DFT results

compound, space group, system, method, remark, result, lab value
cubic Mg6GeO8, No. 225, -, PET-OMat-S (machine-learned potential), -, V/N 10.2 A^3/atom, -
NiIn4Cu2, I4/mmm, -, SevenNet-0 (machine-learned potential), -, bulk modulus K 88 GPa, -
ilmenite-type MnNiO3, R-3, -, HSE06, -, largest local magnetic moment (spin contribution) 2.700 μ_B, "ordered moment 2.2 μB (for Mn, neutron diffraction)"
tetragonal TaNi6Cd, No. 123, at the lattice parameters of TaNi6In, HSE06, -, average DOS within approximately ±0.2 eV of the Fermi level 0.478 states/eV per atom, -
orthorhombic LuAlTa2O8, No. 65, -, MACE-MPA-0 (machine-learned potential), without LO-TO splitting, highest Γ-point phonon frequency 788 cm-1, -
cubic Rb2NaCaF6, No. 225, -, HSE06, -, V/N 17.9 A^3/atom, -
SeO3, P21/c, -, DD-PBE0+SOC, -, computed VBM–CBM gap 6.25 eV, -
AgAlSe2O8, C2/m, -, PBEsol, -, V/N 13.2 A^3/atom, -
1T-HfSe2, No. 164, -, r2SCAN+D3(BJ), -, V/N 25.2 A^3/atom, -
tetragonal Sc2ZrPd3, No. 123, -, MACE-MPA-0 (machine-learned potential), -, "elastic stiffness c44 39.95 GPa; ν (Hill average) 0.378; speed of sound (longitudinal, polycrystalline) 4.418 km/s; shear sound speed (polycrystalline) 1.954 km/s; Debye characteristic temperature from elastic data 248.7 K", -
monoclinic NaLiLaYTe4, No. 10, -, r²SCAN, -, "hole effective mass (harmonic mean over directions) 0.653 mₑ; highest Γ-point phonon frequency of the simulation cell 198.1 cm-1; E_mix (ref. Li2LaYTe4 and Na2LaYTe4, both P2/m) -1.772 meV atom⁻¹", -
PbAg2Se2, P-3m1, -, LDA, doubtful: it includes the strain energy of another functional's geometry, heat of formation -0.15 eV/atom, -
L10 NiFe, No. 123, -, optPBE-vdW, -, computed VBM–CBM gap 0.00 eV, -
monoclinic Ge3Si6C, No. 8, uniaxial strain ε = -1.5% along [001], GFN1-xTB (tight binding), -, energy relative to the unstrained structure 2.133 meV atom⁻¹; uniaxial stress σ (positive in tension) -2.208 GPa, -
6H-SiC, P63mc, -, r²SCAN, -, V/N 10.3 A^3/atom, "volume 10.36 Å³/atom (6-layer polytype, diffraction)"
VMo2, I4/mmm, -, BEEF-vdW, -, lowest zone-center optical phonon frequency (negative if imaginary) 199.3 cm-1, -